ScCoGe2 (Pbam): theory against experiment

Volume: calculated: DFT (r2SCAN) 15.24 Å³/atom | measured: 15.38 Å³/atom (diffraction)